{"compound": "ScAl2N3", "space_group": "P3m1", "method": "MS2", "volume [Å³ per atom]": 11.8}
{"compound": "copper(I) gallium oxide", "space_group": "Pna21, No. 33", "method": "PET-OMAD-S (machine-learned potential)", "volume [Å³ per atom]": 11.7, "experimental value": "volume = 11.90 Å³/atom (293 K, diffraction)"}
{"compound": "potassium metaniobate", "space_group": "Amm2, No. 38", "method": "DFT-PBE", "volume [Å³ per atom]": 13.4, "experimental value": "volume = 12.94 Å³/atom (diffraction)"}
{"compound": "Ba3HfSn2O9", "space_group": "P4/mmm, No. 123", "method": "DFT-r2SCAN", "volume [Å³ per atom]": 14.2}
{"compound": "Hf2Ti3VN6", "space_group": "Cm, No. 8", "method": "DFT-r2SCAN", "volume [Å³ per atom]": 10.2}
{"compound": "Al6N5P", "space_group": "P3m1, No. 156", "system": "+2% biaxial strain in the (0001) plane", "method": "PET-MAD-S 1.6 (machine-learned potential)", "volume [Å³ per atom]": 12.0}
{"compound": "GaAlP2", "space_group": "P3m1, No. 156", "system": "at 2 GPa", "method": "PET-OMat-S (machine-learned potential)", "volume [Å³ per atom]": 20.4}
{"compound": "InAlAsSb", "space_group": "Pmm2, No. 25", "system": "-0.5% biaxial strain in the (001) plane", "method": "DFT-PBE", "volume [Å³ per atom]": 29.3}
{"compound": "Si2CGe", "space_group": "R3m, No. 160", "system": "+3% biaxial strain in the (0001) plane", "method": "DFT-PBE", "volume [Å³ per atom]": 17.0}
{"compound": "scandium monogermanide", "space_group": "Cmcm, No. 63", "system": "-0.5% biaxial strain in the (100) plane", "method": "MACE-MPA-0 (machine-learned potential)", "volume [Å³ per atom]": 19.1}
{"compound": "Zn3Sn5O8", "space_group": "P4mm, No. 99", "method": "MACE-MPA-0+D3(BJ) (machine-learned potential)", "volume [Å³ per atom]": 16.8}
{"compound": "Sc2GaN3", "space_group": "P-3m1, No. 164", "method": "DFT-PBEsol", "volume [Å³ per atom]": 10.6}